Calculated properties

| compound | symmetry | method | estimated Stokes shift of Ce³⁺ [eV] | estimated width of each of Ce³⁺'s two emission bands at 300 K [meV] |
|---|---|---|---|---|
| FGdMoO4 | P2_1/c, #14 | an estimate of Ce³⁺'s light (PBEsol ΔSCF and a learned potential's force constants) | 0.67 | 373 |
| β-Sr2SiO4 | P21/c | an estimate of Ce³⁺'s light (PBEsol ΔSCF and a learned potential's force constants) | 0.59 | 300 |
| BaBeO4Si | Cm, #8 | an estimate of Ce³⁺'s light (r2SCAN+U ΔSCF and a learned potential's force constants) | 0.32 | 223 |
| cubic calcium metasilicate perovskite | Pm-3m, #221 | an estimate of Ce³⁺'s light (r2SCAN+U ΔSCF and a learned potential's force constants) | 0.34 | 234 |